Formula & Symmetry & Case & measured & Theory & Remark & Result \\
\hline
NiAs-type manganese(II) selenide & - & biaxially strained by +1% in the (0001) plane & MnSe (F-43m): band gap = 3.4 eV (film) & r2SCAN meta-GGA & - & calculated lowest direct bandgap 1.527 eV \\
orthorhombic MoIrO4 & Cmmm & under 15 GPa pressure & - & DFT-LDA & not the ground state & magnetic moment per atom 0.05 Bohr magnetons per atom \\
monoclinic Sn2Ag2Ni3Pd & Pm & biaxially strained by -0.75% in the (010) plane & - & DFT (PBE) & - & a-axis length 4.651 angstrom; b 4.514 angstrom; c-axis lattice parameter 5.902 angstrom; mass density 9.858 g/cc; average nearest-neighbor distance 2.669 angstrom; smallest first-neighbour distance of palladium 2.720 angstrom \\
rhombohedral GaCs4PCl12 & R-3m & - & - & DFT (PBEsol) & - & mass density 3.291 g/cc; average nearest-neighbor distance 2.517 angstrom; a-axis length 7.285 angstrom; c-axis lattice parameter 34.84 angstrom; mean distance between the phosphorus site and the 6 closest atoms 2.157 angstrom \\
AgAlTe2 & I-42d & +1.6% biaxial strain in the (001) plane & - & DFT (PBE) & - & strain perpendicular to the (001) plane -2.103 % \\
trigonal MoCrN2 & P3m1 & - & - & DFT (PBE) & - & a-axis length 5.616 angstrom; c-axis lattice parameter 5.401 angstrom; mass density 7.922 g/cc; average nearest-neighbor distance 2.050 angstrom; smallest first-neighbour distance of molybdenum 2.053 angstrom; maximum first-shell Mo–neighbour separation r_max 2.186 angstrom \\
tetragonal BaSe2 (barium diselenide) & I4/mmm & - & BaSe2 (C2/c): volume = 33.10 Å³/atom (diffraction) & PBE+D3(BJ) & - & cell volume per atom 31.9 Å3/atom \\
Li4MoFe3P4 & Amm2 & - & - & DFT-LDA & - & electronic DOS in a window of about ±0.4 eV centered on the Fermi energy 0.588 states/eV per atom; spin polarization ratio near the Fermi energy -25.44 %; highest spin moment of any atom 1.008 Bohr magnetons \\
bcc barium metal & - & - & volume = 63.44 Å³/atom (300 K, diffraction) & optB88-vdW & - & cell volume per atom 61.6 Å3/atom \\
rhombohedral ZrVCN & R3m & - & - & DFT (PBEsol) & - & formation enthalpy -1.09 eV/atom \\
triclinic AlGa2InSb4 & P1 & P1 configuration, 56% heteroatomic pairs & - & r2SCAN meta-GGA & - & cell volume per atom 30.6 Å3/atom \\
monoclinic In3YN4 & C2/m & - & - & DFT (PBE) & - & me* 0.08 m0 \\
TiN (titanium mononitride) & - & biaxially strained by +1.5% in the (001) plane & unstrained TiN (Fm-3m): volume = 9.49 Å³/atom (diffraction) & DFT (PBEsol) & - & cell volume per atom 9.5 Å3/atom \\
tetragonal Sn2SrPbO6 & P4/mmm & - & - & WC & doubtful & mh* (harmonic average over directions) 1.323 m0 \\
VMoCo2Si2 & P-4m2 & at 1.5 GPa & - & DFT (PBE) & doubtful & electronic DOS in a window of about ±0.2 eV centered on the Fermi energy 0.952 states/eV per atom \\
Li2TaNbO6 & C2 & +1.5% uniaxial strain along [010], other dimensions held & - & WC & - & me* 2.04 m0 \\